At the DFT-r2SCAN level, ZnBe3O4 in I-42m shows a theoretical bandgap energy of 5.16 eV. At the DD-r²SCANH with spin-orbit coupling level, Tl4HfS4 in P-1 shows a theoretical bandgap energy of 2.15 eV. According to DFT-r2SCAN, Nd10SiO4(AsO4)9 in I-4 has an atomic volume of 12.7 Å³ per atom. At the DFT-r2SCAN level, Sc3WRe5 (10-11) in R-3m shows a surface energy σ of 2.75 J/m^2. At the DFT-HSE06 level, Ba3RuO5 in P4/mmm shows a theoretical bandgap energy of 0.00 eV. At the DFT-r2SCAN level, MnCo3B2 (113) in Fmm2 shows a surface energy σ of 2.59 J/m^2. At the DFT-HSE06 level, MgPH in C2 shows a theoretical bandgap energy of 2.85 eV. At the DFT-HSE06 level, fergusonite lanthanum niobate shows a theoretical smallest direct gap of 5.44 eV. Experimentally, LaNbO4 (C2/c) has an optical gap of 4.35 eV (from a fit that allows for excitons, at an unstated temperature, by diffuse reflectance, on a powder). At the DFT-r2SCAN level, Cd2Pt2O7 in Fd-3m shows an atomic volume of 11.8 Å³ per atom. At the DFT-r2SCAN level, Sr2Mg3AgAs4 in P3m1 shows a formation enthalpy of -0.96 eV/atom. At the r²SCAN+rVV10 level, Cd2SiAs2Br2 (102) in I-42d shows an ionization potential (IP) of 4.71 eV. According to DFT-r2SCAN, Hf5TiC6 in P4/mmm has a D_calc of 11.53 g/cc, an energy relative to competing phases of 30 meV per atom, a cohesive energy of 7.89 eV/atom and a total DOS at the Fermi energy of 0.11 per eV per atom. At the DFT-PBEsol level, TbPtSn in P-62m shows an incompressibility of 122 GPa. At the r²SCAN+rVV10 level, ordered In0.5Ga0.5Sn in I-42d shows a D_calc of 6.94 g/cc, an energy relative to competing phases of 124 meV per atom, a cohesive energy of 3.03 eV/atom and a total DOS at the Fermi energy of 0.45 per eV per atom. At the derived from HSE06, and from a hydrogen-like model (on r²SCAN+rVV10's band mass), and from the study of a defect (r²SCAN+rVV10, against HSE06's band edges) level, the La_Ra defect in Ra3SiO in Pnma shows a formation energy of ionized La with the Fermi level at the conduction band minimum of 0.86 eV. According to DFT-r2SCAN, YScMg7Sn in P4/mmm has a theoretical bandgap energy of 0.00 eV. At the DFT-r2SCAN level, Fe5Rh4Al in Amm2 shows a maximum magnetic moment on an individual atom of 3.41 μB, a magnetization of 1.65 T, a magnitude of the spin polarization at the Fermi level of 34 % and an energy of the lowest non-ferromagnetic order relative to the ferromagnetic state of 38 meV per magnetic atom. At the DFT-r2SCAN level, ReAl2 in I4/mmm shows an elastic shear modulus of 81 GPa and a Young's modulus (Y) of 212 GPa. According to DFT-r2SCAN, TlLuW2O8 in C2/c has a D_calc of 9.27 g/cc, an energy relative to competing phases of -34 meV per atom and a cohesive energy of 6.33 eV/atom. At the DFT-r2SCAN level, Ni2CuGe3 (11-21) in P6_3/mcm shows an electron work function of 4.53 eV. At the DFT-r2SCAN level, the (111) surface of NdP2 in P21/c shows a surface energy σ of 0.82 J/m^2. According to DFT-r2SCAN, Al2Cr3N6 in P6322 has an elastic shear modulus of 212 GPa and a Young's modulus (Y) of 499 GPa. According to DFT-r2SCAN, NaFe4As2 in P42/mnm has a maximum magnetic moment on an individual atom of 2.80 μB, a magnetization of 0.00 T, a magnitude of the spin polarization at the Fermi level of 0.00 % and an energy of the lowest non-ferromagnetic order relative to the ferromagnetic state of -52 meV per magnetic atom. At the DFT-r2SCAN level, tetragonal dimanganese boride in I4/mcm shows a maximum magnetic moment on an individual atom of 2.62 μB, a magnetization of 0.03 T, a magnitude of the spin polarization at the Fermi level of 39 % and an energy of the lowest non-ferromagnetic order relative to the ferromagnetic state of -277 meV per magnetic atom. According to r²SCAN+rVV10, without spin-orbit coupling, at 300 K, NaGaSe2 in I-42d has an electron effective mass for density of states calculations of 0.24 m_e and a hole density-of-states effective mass of 0.67 m_e. At the r²SCAN+rVV10 level, BaLaH2OCl in P4/nmm shows a total magnetic moment per atom of 0.00 μB per atom. At the DFT-HSE06 level, SiOSe3 in P31 shows a theoretical bandgap energy of 2.72 eV. At the DFT-r2SCAN level, LiGdAg3Ir3(SO4)8 in C2 shows an atomic volume of 12.7 Å³ per atom. At the DD-r²SCANH with spin-orbit coupling level, Sr10PbBi4HfO24 in P-1 shows a theoretical bandgap energy of 3.07 eV. At the DFT-r2SCAN level, Ba5Sr2O5(O2)2 in P-1 shows an ε∞ of 3.71, a frequency of the lowest Γ-point optical mode of 41 cm^-1 and a wavenumber of the highest vibrational mode at the Brillouin zone center with TO–LO splitting of 946 cm^-1. At the DFT-r2SCAN level, the (210) surface of Co2FeAl in Fm-3m shows a surface energy σ of 2.77 J/m^2. At the DFT-r2SCAN level, CaThGe2 in Cmcm shows a total magnetic moment per atom of 0.00 μB per atom.